* LiBa4Bi3O12 in Im-3m: PBEsol formation enthalpy -1.91 eV per atom
* SnCaNa2Br6 in R3, #146, lithium-on-sodium substitution (site 2 of 2), 1-in-6 replacement: r2SCAN lattice parameter along the a axis 7.359 Å, c lattice constant 19.97 Å, average nearest-neighbor distance at the 6-coordinate dopant site 2.821 Å, change in average atomic volume -1.794 %
* BiAu2Pd2 in P4/mbm, #127, nickel-on-gold substitution, 1-in-12 replacement: r2SCAN DOS near EF (about ±0.4 eV) 0.466 states/eV per atom, electron spin polarization in an energy window around EF -11.30 %
* alpha-V2Zn3O8, germanium-on-vanadium substitution, 1-in-4 replacement: r2SCAN lattice parameter along the a axis 6.028 Å, lattice parameter b 11.52 Å, c lattice constant 8.245 Å, average nearest-neighbor distance at the 4-coordinate dopant site 1.774 Å, change in average atomic volume -0.583 %
* MoSSe in R3m, #160, 2D slab, 4L: rVV10 (remark: doubtful) ionization potential 4.58 eV
* ZrHfCN in P4mm, #99, niobium-on-zirconium substitution (next to 2 C and 4 N), 1-in-12 replacement: r2SCAN+SOC (remark: doubtful: it includes the strain energy of another functional's geometry) ΔE_sub 1.43 eV
* PtRu in P4/mmm, #123, neutral oxygen interstitial, 32-atom supercell: r2SCAN largest atomic shift in the host crystal 0.218 Å
* BaAgInP2 in C2/m: PBEsol (remark: without LO-TO splitting) top zone-centre optical mode 323 1/cm
* FeSi-type RuSi in P2_13, #198: HSE06 calculated widest band gap in the vicinity of the Fermi level 0.780 eV, calculated E_gap (HOMO-LUMO) 0.780 eV; vs expt.: band gap 0.31 eV (activated resistivity)
* MgCaSb in I4/mmm, #139, (100)-oriented surface, 8.8 Å thick: MS-PBEl (remark: doubtful: it includes the strain energy of another functional's geometry) surface energy per unit area 0.76 J m-2
* RhIrGe4 in I4_1/amd, #141: r2SCAN-L DOS near EF (about ±0.4 eV) 0.415 states/eV per atom
* TmMg in Pm-3m, #221: PBEsol DOS near EF (about ±0.2 eV) 4.539 states/eV per atom, average band velocity magnitude at EF 0.814 10⁵ m/s, electron spin polarization in an energy window around EF -81.45 %, maximum local spin moment 1.265 Bohr magnetons
* PbClBr in Pnma, #62, (110)-oriented surface, 7.8 Å thick: r2SCAN+rVV10 surface energy per unit area 0.33 J m-2
* BiSbSeTe2, Br substituting for Te (next to 3 Bi) in a sheet, 25% Br: HSE06 (remark: doubtful) WF 4.12 eV
* NiTaGe in Pnma, #62, (001)-oriented surface, 7.1 Å thick: r2SCAN+rVV10 surface energy per unit area 2.86 J m-2
* C15 NbCr2 in Fd-3m, Au substituting for Nb, 1 in 8: HSE06 (remark: doubtful: it includes the strain energy of another functional's geometry) ΔE_sub 0.61 eV
* SnAg2BaS2Se2 in C2, #5: PBEsol atomic volume 25.7 Å^3/atom
* BiScSe3 in P2_1/m, #11, (010)-oriented surface, 5.9 Å thick: r2SCAN ionization potential 5.13 eV
* PdNi3Ga3Al in R3, neutral C interstitial, 32-atom cell, from the pure elements: PET-OMat-S (machine-learned potential) formation enthalpy 2.97 eV
* Fe3VTa2 in R-3m, #166: r2SCAN (remark: doubtful) DOS near EF (about ±0.4 eV) 0.813 states/eV per atom, electron spin polarization in an energy window around EF 16.41 %, maximum local spin moment 2.310 Bohr magnetons
* Bi2Fe in I4/mcm, #140, (101)-oriented surface, 6.5 Å thick: HSE12 (remark: doubtful) WF 3.99 eV
* AlAg5 in P4/mmm, #123, neutral aluminum interstitial, 24-atom supercell: mBEEF DOS near EF (about ±0.4 eV) 0.235 states/eV per atom
* NbSe2 in P6_3/mmc, #194, ruthenium-on-niobium substitution (site 2 of 2), 1-in-16 replacement: OFR2 (remark: doubtful: it includes the strain energy of another functional's geometry) ΔE_sub 1.01 eV
* CuCo2Ta in P4/mmm, #123, neutral missing cobalt atom, 32-atom supercell: PBEsol DOS near EF (about ±0.4 eV) 0.449 states/eV per atom
* CuRh5 in C2/m, #12: r2SCAN+D3(BJ)-ATM formation enthalpy 0.06 eV per atom
* Pd12Fe2ZnMg in I4/mmm, #139: SevenNet-l3i5 (machine-learned potential) bulk modulus B0 166 GPa
* Li2VGeO5 in P4/nmm: r2SCAN+D3(BJ) maximum local spin moment 0.775 Bohr magnetons
* Ag2Ta5Hf in P-4m2, #115: BEEF-vdW (remark: doubtful: it includes the strain energy of another functional's geometry) formation enthalpy 0.28 eV per atom
* Ti3W in Cmcm, (001) surface, 6.6 Å film: r2SCAN surface energy per unit area 2.20 J m-2
* Ti3GaC in C2/m, Ta substituting for Ti (next to 1 C), 1 in 18: MS1 DOS near EF (about ±0.4 eV) 0.669 states/eV per atom
* In7Pt3 in Im-3m, #229, aluminum-on-platinum substitution, 1-in-12 replacement: HSE06 DOS near EF (about ±0.4 eV) 0.173 states/eV per atom
* antifluorite PbMg2, gold-on-magnesium substitution, 1-in-16 replacement: TPSS DOS near EF (about ±0.4 eV) 0.203 states/eV per atom